{"formula": "monoclinic CrTeBr", "sg": "C2/m", "xc": "r²SCAN+rVV10", "conduction-band effective mass [m0]": 0.59}
{"formula": "cubic SnMg2Se4", "sg": "Fd-3m", "xc": "MN15", "theoretical energy band gap [eV]": 2.0}
{"formula": "Ga2Al4P3Sb3", "sg": "P-4m2", "case": "-1.2% biaxial strain in the (001) plane", "xc": "rMGGAC", "harmonic mean of the directional hole effective masses [m0]": 0.272}
{"formula": "tetragonal Zn4CdS2Se3", "sg": "I-4m2", "xc": "PBEsol+D3(BJ)", "lowest zone-center optical phonon frequency (negative if imaginary) [cm^-1]": 38.72}
{"formula": "monoclinic PtGe3SSe3", "sg": "Cm", "xc": "PET-OMat-S (machine-learned potential)", "volume [A^3/atom]": 25}
{"formula": "tetragonal PdNiCo2", "sg": "P4/nmm", "xc": "DFT (LDA)", "K0 [GPa]": 248}
{"formula": "stibnite diantimony trisulfide", "xc": "PET-OMAD-S+D3(BJ) (machine-learned potential)", "volume [A^3/atom]": 22, "lab value": "volume 24.37 Å³/atom (diffraction)"}
{"formula": "monoclinic AgCuSbO3", "sg": "Pc", "case": "external pressure of 5 GPa", "xc": "PET-OMat-S+D3(BJ) (machine-learned potential)", "volume [A^3/atom]": 13}
{"formula": "CH3N3O2S", "sg": "P-1", "case": "+3% uniaxial strain along [001]", "xc": "HSE06+BSE", "binding energy Eb of the lowest-energy direct exciton [eV]": 4.013, "first bright exciton energy EX [eV]": 4.335}
{"formula": "orthorhombic Al4AuCo2", "sg": "Imm2", "xc": "BLYP", "remark": "doubtful: it includes the strain energy of another functional's geometry", "E_f [eV per atom]": -0.3}
{"formula": "IrCr2SbO8", "sg": "Cmmm", "case": "on the lattice of IrCr2BiO8", "xc": "MVS", "remark": "doubtful", "magnetic moment [μ_B/atom]": 0.3}
{"formula": "MgCo2O3", "sg": "Cmmm", "xc": "DFT-PBEsol", "volume [A^3/atom]": 10}